Computed values

[r2SCAN meta-GGA] ReFe4Co (P3, no. 143): volume = 12.1 Å³/atom
[r2SCAN+rVV10] MgCdTe2 (I-42d): ρ = 4.79 g/cm^3, E_coh per atom = 2.81 eV per atom
[r2SCAN+rVV10] PtSi2As2 (C2): volume = 18.1 Å³/atom
[r2SCAN+U] MnRhF6 (P-1, no. 2): highest magnetic moment on any atom = 3.43 μB, Js = 0.00 T, energetic preference for ferromagnetism over the lowest-lying alternative ordering = -6.7 meV per magnetic atom
[r2SCAN meta-GGA] half-Heusler LiBeN: ρ = 2.44 g/cm^3, formation energy ΔEcp relative to the most competing phases = 168 meV/atom, E_coh per atom = 4.22 eV per atom
[r2SCAN meta-GGA] YAuCd (P-62m): total magnetic moment per atom = 0.00 μ_B/atom
[r2SCAN meta-GGA] TiFeBC (Cmcm): ρ = 5.67 g/cm^3, formation energy ΔEcp relative to the most competing phases = 86 meV/atom, E_coh per atom = 6.37 eV per atom, density of states at the Fermi level = 0.29 per eV per atom
[DFT (PBE)] LiBO2 (P41212): calculated Eg = 7.44 eV; vs measured: LiBO2 (P21/c): optical gap 7.56 eV (vacuum-UV transmission cutoff)
[r2SCAN meta-GGA] Pa2VS5 (C2/c, no. 15): highest magnetic moment on any atom = 2.19 μB, Js = 0.00 T
[DFT (PBE)] Mn5Pt4Sb4 (P-43m, no. 215): volume = 19.1 Å³/atom
[HSE06 hybrid DFT] alpha-PtO2 (P6_3mc, no. 186): calculated direct gap Eg^dir = 3.55 eV
[the learned potential PET-OMATPES, at its own relaxed structure and not DFT's] BaCrF4 (R3, no. 146): mean atomic volume of the MLFF-optimized structure = 17.41 Å³/atom, MLIP formation energy (MLIP-relaxed structures) = -3.467 eV per atom, ML-potential decomposition energy (negative if stable, all structures relaxed with the same potential) = 63 meV/atom
[optB86b-vdW] NaReO4 (I-4): ρ = 2.28 g/cm^3, formation energy ΔEcp relative to the most competing phases = 102 meV/atom; vs measured: NaReO4 (I41/a): density 5.24 g/cm³
[HSE06 hybrid DFT] CsBePO4 (F-43m): calculated Eg = 7.44 eV
[HSE06 hybrid DFT] TlF2 (P2_1/c, no. 14): calculated Eg = 2.88 eV
[r2SCAN meta-GGA] CaSi2CN2 (P2_1, no. 4): modulus of rigidity (G) = 117 GPa, Young's modulus (Y) = 291 GPa
[HSE06 hybrid DFT] RbFeTe2 (I-4m2, no. 119): highest magnetic moment on any atom = 3.70 μB, Js = 0.00 T, energetic preference for ferromagnetism over the lowest-lying alternative ordering = -300 meV per magnetic atom
[r2SCAN meta-GGA] NaLa2RuO6 (P21/c): ΔHf = -2.65 eV per atom
[PBEsol+DMFT at 600 K] MnB2O4 (Pc), double counting: following, kelvin: 600: magnetic-ion PDOS normalized to the total DOS at the poorer DMFT gap edge (0 when the gap is absent or determined by a wide band) = 62 %, mean long-time local moment on manganese in dynamical mean-field theory = 4.9 μB
[HSE06 hybrid DFT] BaAg2SiSe4 (I-42m, no. 121): volume = 26.5 Å³/atom
[the RPA on formation and cohesion (on PBEsol's orbitals)] anti-K2NiF4-type Ca4Sb2O: RPA formation energy = -1.78 eV per atom, E_coh (RPA) = 3.76 eV per atom
[r2SCAN+rVV10] KB3O5 (P-42_1m, no. 113): ΔHf = -2.58 eV per atom; vs measured: K2B6O10 (phase not stated): formation enthalpy -1107.4 kcal/mol, or -2.6679 eV/atom (polycrystal, 298 K, solution calorimetry)
[a learned potential, harmonic, on a structure that the potential relaxed and DFT didn't] FeO (P-1, no. 2): lowest Γ-point optical phonon frequency from a machine-learned potential (negative if imaginary) = 34 cm-1, maximum phonon frequency at Γ from a machine-learned interatomic potential (no NAC) = 608 cm-1, lowest cell-doubling zone-boundary phonon frequency (MLIP, imaginary modes shown as negative) = -74 cm-1, imaginary soft-mode frequency from an ML potential (most negative value, 0 if none) = -74 cm-1, highest phonon frequency from a machine-learned interatomic potential = 630 cm-1; vs measured: FeO (rock salt, Fm-3m): highest zone-centre phonon 320 cm⁻¹ (inelastic neutron scattering)
[optB86b-vdW] IrTeBr (F-43m): ΔHf = -0.18 eV per atom
[r2SCAN meta-GGA] VRuAs (Pnma, no. 62): volume = 14.6 Å³/atom
[an independent-particle absorption spectrum (r2SCAN, shifted to HSE06's gap)] SbSeI (Pnma, no. 62), gap: HSE06, wavelength: 589, thickness: 500: calculated absorption onset offset E_onset − Eg = 0.11 eV, polarization-dependent absorption edge shift = 0.22 eV, absorption coefficient at 589 nm = 2.21 per μm, theoretical maximum solar cell efficiency for a film 500 nm thick = 20.8 %
[r2SCAN+rVV10] CrZrF6 (I4/mmm, no. 139): ρ = 3.10 g/cm^3, formation energy ΔEcp relative to the most competing phases = 95 meV/atom, E_coh per atom = 5.39 eV per atom
[r2SCAN meta-GGA] LiCdRe3N6 (R3): total magnetic moment per atom = 0.00 μ_B/atom
[HSE06 hybrid DFT] Cs2ThF6 (C2/m, no. 12): calculated direct gap Eg^dir = 8.44 eV, ρ = 5.15 g/cm^3, formation energy ΔEcp relative to the most competing phases = 27 meV/atom
[r2SCAN meta-GGA] NaMgSb (P6_3mc, no. 186): ΔHf = -0.60 eV per atom
[r2SCAN meta-GGA] dolomite CaMg(CO3)2: calculated direct gap Eg^dir = 6.24 eV
[r2SCAN+rVV10] KCuP2S6 (P1, no. 1): ΔHf = -0.56 eV per atom